Calculated properties

Experiment gives CoAs (Cmcm) a volume of 13.43 Å³/atom (diffraction). At the PET-OMat-S (machine-learned potential) level, cobalt arsenide (P6₃/mmc) shows a cell volume per atom of 13.9 Å³/atom.
According to GGA-PBEsol, AuIrLa₂Si₂ (Imm2) ([100] axis strained uniaxially by -1.5%) has a cell volume per atom of 21.8 Å³/atom.
At the HSE06@PBE level, BaMg2Sb2 (P-3m1) shows a computed electronic band gap of 1.39 eV.
At the GGA-PBE level, Co₂O₃Sr (Cmmm) (biaxially strained by +1.6% in the (010) plane) shows a cell volume per atom of 13.7 Å³/atom.
At the PET-OMAD-S (machine-learned potential) level, Al₄NP₃ (P4̄3m) shows a bulk modulus B of 101 GPa.
At the PBE+D3(BJ) level, PbSnO2Te (I4mm) shows a cell volume per atom of 19.9 Å³/atom.
According to DFT-LDA, aluminum niobate (Imm2) (biaxially strained by +1% in the (001) plane) (remark: doubtful) has a directional harmonic mean hole mass ⟨1/mh*⟩⁻¹ of 1.624 mₑ.
At the GGA-PBEsol level, LuScTaNbO8 (P2) (+1.5% biaxial strain in the (010) plane) shows a cell volume per atom of 12.1 Å³/atom.
According to SevenNet-l3i5+D3(BJ) (machine-learned potential), quartz-type germanium dioxide has a frequency of the lowest Γ-point optical mode (negative values denote imaginary frequencies) of 117.2 cm⁻¹.
At the HSE06@PBE level, Mg₆SeTe₅ (Cmmm) (+2.4% (001) biaxial strain, out-of-plane dimension fixed) shows a computed minimum direct band gap of 1.115 eV.
At the GGA-PBEsol level, CaCo₂Mn₂Zr (Imm2) (+2% (001) biaxial strain, out-of-plane dimension fixed) shows a net magnetization of 0.91 μ_B/atom.
At the GGA-PBEsol level, Al₂Bi₃In (P3m1) shows a density of 6.492 g/cm3, an average distance from each atom to its closest neighbor of 2.772 Å, a unit-cell edge length a of 4.579 Å, a unit-cell edge length c of 11.21 Å and a Bi-site bond length averaged over the 4 nearest neighbours of 2.805 Å.
According to PBE+D3(BJ), hafnium nitride iodide (R3̄m) has a frequency of the lowest Γ-point optical mode (negative values denote imaginary frequencies) of 63.66 cm⁻¹.
At the PET-OMat-S (machine-learned potential) level, GeO₈Si₂Zr (C2/m) (at a pressure of 8 GPa) shows a cell volume per atom of 9.4 Å³/atom.
At the rev-vdW-DF2 level, Ge₂SbTe₅Y (P3m1) (biaxially strained by -1.5% in the (0001) plane) shows an out-of-plane strain ε⊥ for the (0001) orientation of 1.168 %.
According to GGA-PBE, AlCd₂In₃O₈ (R3̄m) has a cell volume per atom of 13.5 Å³/atom.
At the RPBE level, AgAl₄PtRu₂ (R3̄m) (remark: doubtful: it includes the strain energy of another functional's geometry) shows a ΔHf of -0.54 eV per atom.
At the vdW-DF-cx level, Cd₂LuPt (P4/mmm) shows an average DOS within approximately ±0.2 eV of the Fermi level of 0.486 states/eV per atom and an average Fermi velocity of 6.442 10⁵ m/s.
At the rev-vdW-DF2 level, La3Tl (Pm-3m) shows an average DOS within approximately ±0.2 eV of the Fermi level of 1.315 states/eV per atom and an average Fermi velocity of 3.000 10⁵ m/s.
According to r2SCAN+D3(BJ), I-gold(I) bromide (biaxially strained by +2% in the (110) plane) has a computed electronic band gap of 2.18 eV.
According to rev-vdW-DF2, C₅GeSi₅Sn (P3m1) (+2.4% (0001) biaxial strain, out-of-plane dimension fixed) has an average distance from each atom to its closest neighbor of 1.993 Å, a minimum distance from Ge to its nearest neighbors of 2.504 Å and a distance from Ge to its farthest first-shell neighbor of 2.504 Å.
As measured, LaNbO4 (monoclinic fergusonite, C2/c) at ambient pressure has a band gap of 4.35 eV (powder, UV-vis diffuse reflectance). According to r2SCANh, LaNbO4 (I41/a) (at 9 GPa) (remark: doubtful: the step to a band edge, which was taken from another method's bands, may not hold here) has a computed electronic band gap of 5.47 eV.
At the r²SCAN level, cesium sodium lanthanum chloride (P4/mmm) (at a pressure of 4 GPa) (remark: doubtful) shows a directional harmonic mean hole mass ⟨1/mh*⟩⁻¹ of 3.889 mₑ.
According to GGA-PBEsol, Hf5Zr2C7 (I4/mmm) (-1% biaxial strain in the (001) plane) has a cell volume per atom of 12.2 Å³/atom.